First-principles data

[r²SCAN+U] VMnAgSe4 in Imma: computed band gap = 0.00 eV
[r²SCAN+rVV10] BiMoO4 in Pnna (remark: the magnetic order is undecided): net magnetic moment = 0.15 μB per atom
[r²SCAN] CoMn2Ge2 in Pnma: density = 7.31 g/cm³, energy above competing phases = 31 meV/atom, cohesive energy = 3.96 eV/atom, states at Fermi level = 0.46 per eV per atom
[HSE06 fit to orders] MoBr2F2 in Cmce, transition: Néel: Curie-Weiss temperature by the fit to orders in HSE06 = -82 K
[r²SCAN] Fe3Sr3N5 in P-1: net magnetic moment = 0.00 μB per atom
[r²SCAN] SrHfAs2 in R-3m: density = 7.01 g/cm³, energy above competing phases = -107 meV/atom, cohesive energy = 4.80 eV/atom, states at Fermi level = 0.10 per eV per atom
[r²SCAN+rVV10] CuAl2SbO6 in P-1: volume = 10.4 Å³ per atom
[r²SCAN+U] CrMnBeO4 in P2_1/c: density = 4.59 g/cm³, energy above competing phases = 9 meV/atom
[r²SCAN+rVV10] TiPb2O5 in Immm (remark: the magnetic order is undecided): largest atomic moment = 0.19 μB, magnetisation = 0.11 T, size of the spin polarisation at Fermi level = 21 %, lead of parallel spins over the best other order = 2 meV per magnetic atom
[r²SCAN+rVV10] La2SbO5 in Pc: density = 6.88 g/cm³, energy above competing phases = 72 meV/atom, cohesive energy = 6.17 eV/atom
[r²SCAN] ordered Mg0.5Zn0.5S in I-42d, (102) facet: ionization potential = 6.53 eV
[r²SCAN] Cu3Bi2Cs3S6 in P2/c: computed band gap = 0.33 eV
[r²SCAN+rVV10] Ca2SnS4 in P-4, (001) surface: ionization potential = 6.03 eV
[HSE06] Cu2TbAg6K5F32 in C2 (remark: 4f moments left out): net magnetic moment = 0.00 μB per atom
[AFQMC on cohesion (against r²SCAN)] Nb3YO6 in P-62m: correction by AFQMC to the cohesive energy = 0.20 eV per atom
[r²SCAN] Pb2Os5Na3 in P-3m1: density = 10.84 g/cm³, energy above competing phases = 97 meV/atom, cohesive energy = 4.98 eV/atom, states at Fermi level = 0.55 per eV per atom
[r²SCAN] AlB2-type vanadium diboride: formation energy = -0.77 eV per atom [observed: formation enthalpy -212 kJ/mol (at 298 K, by solute-solvent drop calorimetry)]
[r²SCAN+rVV10] ordered Cs0.5Rb0.5Cu2F6 in Pmn2_1: density = 4.56 g/cm³, energy above competing phases = -2 meV/atom, cohesive energy = 3.76 eV/atom
[r²SCAN] BaBe2N2 in I4/mcm, (001) surface (remark: may be polar): surface energy = 1.69 J/m²
[r²SCAN] Cu2NbHf in C2: volume = 15.5 Å³ per atom
[r²SCAN] Ag5Au3Si2 in Cmcm, no spin: density = 10.88 g/cm³, cohesive energy = 3.43 eV/atom, states at Fermi level = 0.194 per eV per atom
[r²SCAN+rVV10] La2CoSb3 in P21/m (remark: the magnetic order is undecided): largest atomic moment = 2.02 μB, magnetisation = 0.13 T, size of the spin polarisation at Fermi level = 20 %, lead of parallel spins over the best other order = 0.0 meV per magnetic atom
[r²SCAN+rVV10] Ti2ZnBaN4 in Ama2: density = 4.45 g/cm³, energy above competing phases = 37 meV/atom, cohesive energy = 5.43 eV/atom
[r²SCAN] RhFe3Sc2 in R-3m: net magnetic moment = 1.10 μB per atom